Computed values

Calculations on FeV3 (#223) (-2.25% biaxial strain in the (001) plane, other dimensions held) with PET-OMat-S (machine-learned potential) (remark: without LO-TO splitting) yield a highest-frequency Γ mode without LO–TO splitting of 389 1/cm.
Calculations on WNbSSe3 (#156) with HSEsol yield an electronic density of states near the Fermi level (within about 0.2 eV) of 0.399 states/eV per atom.
With SevenNet-l3i5 (machine-learned potential), we obtain for Au4Cr (#12) (+4.5% biaxial strain in the (001) plane) a volume of 17.9 Å^3/atom.
With r2SCAN+D4, we obtain for Ba4As2HBr (R-3m) (-1.5% biaxial strain in the (0001) plane) a softest optical mode frequency at q = 0 (negative if unstable) of 33.13 1/cm, a mean high-frequency relative permittivity of 5.841 and an isotropically averaged refractive index n(λ → ∞) of 2.417.
With GGA-PBEsol, we obtain for CaMg2H6 (P4/mmm) a softest optical mode frequency at q = 0 (negative if unstable) of 158.4 1/cm, a mean high-frequency relative permittivity of 4.034, an isotropically averaged refractive index n(λ → ∞) of 2.009 and a ne − no of -0.146.
With HSE, we obtain for NaRb3H4Po4 (#44) (remark: doubtful) a calculated band gap of 0.45 eV.
With BEEF-vdW, we obtain for AuCsS (#63) an E_form of -0.87 eV atom⁻¹.
With r²SCAN, we obtain for Hf2BC (#38) a volume of 12.1 Å^3/atom.
With GGA-PBEsol, we obtain for Zr2Si2TeSe (#99) an elastic stiffness constant C33 of 81.97 GPa, an elastic stiffness constant C44 of 67.88 GPa, a Poisson's ratio (Voigt–Reuss–Hill average) of 0.198, an isotropic aggregate VP of 5.253 km/s, a transverse sound velocity vt of the polycrystalline aggregate of 3.224 km/s and a θD^el of 393.1 K.
Calculations on Sr3Ra3S2O4 (#2) with HSE (remark: doubtful: it includes the strain energy of another functional's geometry) yield an alloy formation enthalpy from the R-3m parent compounds RaSrS2 and RaSrO2 of 102.1 meV per atom.
With HSE, we obtain for Ga4NAs3 (#38) a calculated band gap of 0.00 eV.
Calculations on RaAlInTe4 (I222) (+2.4% uniaxial strain along [100], other dimensions held) with GGA-PBEsol yield a softest optical mode frequency at q = 0 (negative if unstable) of 23.99 1/cm.
Calculations on Mg2CaSb2 (#164) (+1.5% uniaxial strain along [11-20]) with PET-OMat-S (machine-learned potential) yield a volume of 29.1 Å^3/atom. Measurements on unstrained Mg2CaSb2 (P-3m1) find a volume of 28.51 Å³/atom (diffraction).
Calculations on SnNbBa2O6 (#225) with TPSS (remark: doubtful: the cell and its end members may not have kept one structure) yield an alloy formation enthalpy from the Pm-3m parent compounds BaNbO3 and BaSnO3 of 60.23 meV per atom.
With AM05, we obtain for NaAlSnTe3Se (P1) a hole effective mass (harmonic mean over directions) of 1.094 m₀ and an alloy formation enthalpy from the I-4 parent compounds NaAlSnSe4 and NaAlSnTe4 of 1.218 meV per atom.
Calculations on Zr3HfGe2N2 (#156) with GGA-PBEsol yield an electronic density of states near the Fermi level (within about 0.2 eV) of 0.389 states/eV per atom, a shear modulus (VRH average) of 87.43 GPa, a Hill-averaged Young's modulus of 224.2 GPa, an elastic stiffness constant C11 of 254.4 GPa, an elastic stiffness constant C12 of 104.4 GPa and an elastic stiffness constant C13 of 140.0 GPa.